Calculated properties

Task: estimate the DFT (PBEsol) result for the (110) facet of InRhHf4 (P4/mmm, tetragonal) (9.1 Å film).
Answer: calculated electronic band gap 0.00 eV

Task: estimate the HISS result for the (110) facet of B2 iron monosilicide (17.4 Å film).
Answer: calculated electronic band gap 0.00 eV
Measurements on bulk FeSi (P213) find a band gap of 0.06 eV (electrical transport).

Q: What does DFT (LDA) give for the (110) facet of MgSrBaAs2 (Cmc2_1, orthorhombic) (13.1 Å film)?
A: The calculated electronic band gap is 0.77 eV.

Q: What does vdW-DF-cx give for ordered Cd2Zr0.5Ti0.5O4 (P222_1, orthorhombic)?
A: The calculated electronic band gap is 1.83 eV.

Q: What does r2SCAN+rVV10 give for Au3O4 (P2_1/c, monoclinic)?
A: The calculated electronic band gap is 0.00 eV.

Task: estimate the hybrid DFT (HSE06) result for the (311) facet of α-chromium metal (8.9 Å film).
Answer: calculated electronic band gap 0.00 eV
In the lab, bulk Cr (Im-3m) shows a band gap of 0 eV (a metal, no gap).

Task: estimate the SCAN+rVV10 result for the (10-10) surface of CsH (P63/mmc) (11.2 Å film) (remark: doubtful).
Answer: calculated electronic band gap 2.06 eV
As measured, CsH (Fm-3m) has a band gap of 4.4 eV (at zero pressure).

Q: What does hybrid DFT (HSE06) give for a (100) slab of Pt2CoZr (about 8 Å thick ({110} on the underlying tetragonal axes))?
A: The calculated electronic band gap is 0.00 eV.

Task: estimate the DFT (r2SCAN) result for the (11-20) facet of Zn2Ca2SrSi2 (R-3m, rhombohedral) (8.3 Å film).
Answer: calculated electronic band gap 0.00 eV

Task: estimate the BEEF-vdW result for ordered BaAgCuSe0.5S1.5 (Cm, monoclinic).
Answer: calculated electronic band gap 1.43 eV

Q: What does HISS give for a (100) slab of RhHfSi (about 13 Å thick, with Zr for the outermost Hf)?
A: The calculated electronic band gap is 0.00 eV.

Task: estimate the hybrid DFT (HSE06) result for Ta2LuYO8 (I-4, tetragonal).
Answer: calculated electronic band gap 6.04 eV